Pd6P (P21/c, #14)
functional: RPBE//rev-vdW-DF2
remark: not checked against measurements; counts from a falsely ferromagnetic state of an element
formation energy per atom (from solid Pd and black phosphorus): -0.32 eV atom⁻¹

skutterudite RhP3
functional: rev-vdW-DF2
remark: not checked against measurements
formation energy per atom (from solid Rh and black phosphorus): -0.60 eV atom⁻¹

α-Nb2C (Pnma, #62)
functional: rev-vdW-DF2
remark: not checked against measurements
formation energy per atom: -0.55 eV atom⁻¹
expt.: Nb2C (phase not stated): formation enthalpy = -194.97 kJ/mol (298 K)

Pd3B (Pnma, #62)
functional: optB88-vdW//rev-vdW-DF2
remark: not checked against measurements; counts from a falsely ferromagnetic state of an element
formation energy per atom: -0.23 eV atom⁻¹

HfC (Fm-3m)
functional: RPBE on r2SCAN geometries
formation energy per atom (against diamond): -0.97 eV atom⁻¹

WSi2 (I4/mmm, #139)
functional: PBEsol on r2SCAN geometries
formation energy per atom: -0.45 eV atom⁻¹
expt.: formation enthalpy = -92.9 kJ/mol (tetragonal)

gamma-TiAl (P4/mmm, #123)
functional: RPA@PBEsol//rev-vdW-DF2
remark: not checked against measurements
formation energy per atom: -0.42 eV atom⁻¹
expt.: formation enthalpy = -72.7 kJ/mol, or -0.377 eV per atom

cubic TiBr4
functional: RPBE//rev-vdW-DF2
remark: not checked against measurements
formation energy per atom (from solid Ti and Br₂ gas): -1.25 eV atom⁻¹